At the r2SCAN level, PmCo$_{2}$Si$_{2}$ (I4/mmm) shows a mean atomic volume of 15.2 Å3/atom. At the HSE06 level, SrNbF$_{6}$ (R$\bar{3}$m) shows a calculated E$_{g}$ of 2.27 eV. At the r2SCAN level, Cs$_{2}$ZrO$_{3}$ (Cmcm) shows a mass density of 5.15 g cm⁻³, an E$_{hull}$ (compound itself excluded from the hull) of -70 meV/atom and an E$_{coh}$ of 5.26 eV/atom. In experiments on it, the density is 5.2 g/cm³ (orthorhombic, theoretical (X-ray) density). At the HSE06 level, Lu$_{3}$Al$_{5}$O$_{12}$ garnet shows a calculated E$_{g}$^dir of 6.63 eV. In the lab, it shows an optical gap of 7.28 eV (8 K, host exciton peak). According to a hydrogen-like model (on r²SCAN's band mass), phosphorus incorporated on the silicon sublattice (P$_\text{Si}$) in Ge$_{5}$Si$_{67}$As$_{6}$ (Cm) (remark: a hydrogen-like estimate) has a dopant donor ionization energy E$_{C}$ − E$_{D}$ of 0.03 eV and an ionisation energy of the defect's deepest level with respect to the closer band edge of 0.03 eV. According to r2SCAN, ScVC2 (P63/mmc) has a calculated E$_{g}$ of 0.00 eV. At the r²SCAN+U+rVV10 level, NiMo$_{2}$O$_{7}$ (P$\bar{1}$) shows a largest atomic magnetic moment of 1.67 Bohr magnetons, a saturation magnetic polarisation J$_{s}$ of 0.00 T and an energetic preference for ferromagnetism over the lowest-lying alternative ordering of -1.6 meV per magnetic atom. According to r²SCAN+rVV10, Al$_{2}$S$_{3}$ (R$\bar{3}$c) has a magnetic moment per atom of 0.00 μB per atom. At the PBEsol level, Hf$_{5}$BN$_{3}$ (P3m1) shows a mass density of 13.26 g cm⁻³, an E$_{hull}$ (compound itself excluded from the hull) of 70 meV/atom and an electronic DOS g(E$_{F}$) of 0.32 per eV per atom. According to r2SCAN, Sr$_{5}$Rh$_{16}$O$_{32}$ (P1) has a bulk modulus of 179 GPa. At the r2SCAN level, the (0001) face of Zr$_{5}$W$_{2}$Ge$_{2}$C$_{6}$ (P6$_{3}$/mmc) shows a surface energy per unit area of 1.25 J/m2. At the r2SCAN level, Li8Ba16Sc8AlSi15 (P1) shows a mass density of 3.65 g cm⁻³, an E$_{hull}$ (compound itself excluded from the hull) of -4 meV/atom, an E$_{coh}$ of 3.66 eV/atom and an electronic DOS g(E$_{F}$) of 0.03 per eV per atom.